AlWO₄ [Cmmm, #65], +2.4% isotropic strain within the (010) plane by LDA → DOS within ~0.2 eV of EF 0.232 states/eV per atom
VZrC [I4̄2d, #122] by r2SCAN → volume 14.0 A^3/atom
Sn₄SiS₄Se₆ [P3m1, #156] by optB88-vdW → formation energy from the elements -0.33 eV per atom
La2AsSb [P4/mmm] by r²SCAN+rVV10 → volume 32.2 A^3/atom
AlGa₄N₄As [R3m, #160] by HSE06 → formation energy from the elements -0.41 eV per atom
ordered BeTe₀.₇₅Se₀.₂₅ [Amm2, #38], +2% isotropic strain within the (010) plane by PBEsol → lowest zone-centre optic mode frequency (negative when imaginary) 26.95 1/cm
TiLaC [Pmmn, #59], keeping the LaScC lattice by rev-vdW-DF2 → computed band-gap energy 0.00 eV
TiW₂HfO₈ [Cmmm, #65] by LDA → volume 11.0 A^3/atom
Rh₆Mg₂C [Fm3̄m, #225] by HSE12 → computed band-gap energy 0.00 eV
TaK₃SeTe₃ [R3m, #160], +2.4% [11̄00] uniaxial strain by r2SCAN → lowest zone-centre optic mode frequency (negative when imaginary) 44.86 1/cm
ThNa₂P₂ [P3̄m1, #164], +3% [0001] uniaxial strain by LDA+SOC → volume 23.7 A^3/atom
Bi₃Al₃Cd₃SeS₂ [Cm, #8], keeping the Cd₃Ga₃Bi₃SeS₂ lattice by HSE06 → computed minimum direct band gap 0.194 eV
Y2ZnCo3 [R-3m] by rVV10 (remark: doubtful) → formation energy from the elements -0.21 eV per atom
Ni₄Nb₄SiGe₃ [I4mm, #107], +0.75% [110] uniaxial strain by r2SCAN → DOS within ~0.4 eV of EF 0.697 states/eV per atom, energy difference ΔE with respect to the unstrained lattice 0.497 meV atom⁻¹, uniaxial stress (tension positive) 1.345 GPa
Ni6FeSb [Cmmm] by vdW-DF2 → DOS within ~0.2 eV of EF 1.112 states/eV per atom, spin polarization near the Fermi level -37.23 %, largest local spin magnetic moment μ_spin 2.884 μ_B
AuNi₅ [P4/mmm, #123] by HSE06 (remark: doubtful: the run may have ended in a false, metastable or unconverged electronic or spin state) → lowest zone-centre optic mode frequency (negative when imaginary) -295.5 1/cm
ordered Mg₀.₂₅Zn₀.₇₅Te [Amm2, #38] by r2SCAN → ρ_calc 4.836 g cm⁻³, mean nearest-neighbor separation 2.658 angstrom, lattice constant a 4.403 angstrom, unit cell dimension b 10.62 angstrom, c lattice constant 10.73 angstrom, mean distance between the tellurium site and the 4 closest atoms 2.691 angstrom
beta-cristobalite aluminium phosphate [F4̄3m, #216] by PBEsol+U → volume 17.7 A^3/atom [observed: AlPO4 (P3121): volume 12.89 Å³/atom (diffraction)]
Ga₂Ti₄VTa [I4/mmm, #139], -2% isotropic strain within the (001) plane by PBEsol → lowest zone-centre optic mode frequency (negative when imaginary) 78.43 1/cm
Al₂Sc₆O [Fm3̄m, #225] by r2SCAN → DOS within ~0.2 eV of EF 1.009 states/eV per atom
Al₅Ni₂IrRu₂ [P4mm, #99], -1.5% [100] uniaxial strain by PBEsol → electron-phonon coupling constant λ 0.256, electron mean free path (EMFP) at room temperature 11.91 nm
ordered Mg₀.₇₅Zn₀.₂₅Se [R3̄m, #166] by MACE-MPA-0 (machine-learned potential) → second-order elastic constant C44 33.65 GPa, ν_VRH 0.264, polycrystalline longitudinal elastic wave velocity vl 4.912 km/s, polycrystalline shear wave velocity 2.780 km/s, elastic Debye temperature θD 336.7 K
PdRh₂Mg₆ [P3̄m1, #164] by PBEsol → bulk modulus 82 GPa
RbCaSbI6 [P312] by HSE06 (remark: without LO-TO splitting) → top zone-centre optical mode 184 1/cm